[DFT-PBEsol] Ni3Sn2O2 (space group R-3m): N(E) within ~0.2 eV of EF = 0.436 states/eV per atom
[DFT-PBEsol] Zr2Si (space group I4/mcm): c-axis resistivity–mean free path product = 12.35 10⁻¹⁶ Ω m²
[DFT (LDA)] D022 Al3V, -2.4% strain along [110], no Poisson relaxation: theoretical E_gap = 0.00 eV
[PET-MAD-S 1.6 (machine-learned potential)] Al3P2Sb (space group Imm2): ΔHf = -0.52 eV per atom
[DFT-PBEsol] 4H hexagonal Ag: cell volume per atom = 16.7 Å³ per atom [experiment: volume = 18.04 Å³/atom (diffraction)]
[DFT-PBEsol] gallium aluminum nitride Ga2AlN3 (space group I-4m2, tetragonal): average electron effective mass = 0.21 m_e
[DFT (LDA)] Li4H3I (space group Pm-3m, cubic): ΔHf = -0.45 eV per atom
[DFT-PBEsol] zirconium vanadium silicide ZrVSi2 (space group P4/mmm, tetragonal): ΔHf = -0.25 eV per atom
[PET-OMat-S (machine-learned potential)] Pd2CuAu intermetallic (space group P3m1, trigonal): bulk modulus K = 151 GPa
[PBEsol on HSE06 bands + SOC] rutile GeO2 (space group P42/mnm), -0.75% biaxial strain in the (001) plane: orientation-averaged electron mobility at 300 K = 408.4 cm2/V·s, mean mobility of electrons parallel to the strained plane at T = 300 K = 357.1 cm2/V·s, electron mobility perpendicular to the strained plane at 300 K = 510.9 cm2/V·s
[DFT-PBE] γ-VH2 (space group Fm-3m): N(E) within ~0.2 eV of EF = 0.483 states/eV per atom, Fermi velocity averaged over the Fermi surface = 3.330 10⁵ m/s
[EAM (force field)] TiMoCu2 (space group P4mm) (remark: doubtful: it relaxed to a cell whose proportions differ from the given one's by over 8%): shear modulus (VRH average) = 57.13 GPa, VRH-averaged elastic modulus E = 149.0 GPa, elastic stiffness constant C11 = 185.4 GPa, elastic stiffness constant C12 = 110.4 GPa, elastic stiffness constant C13 = 103.1 GPa, elastic stiffness constant C33 = 146.8 GPa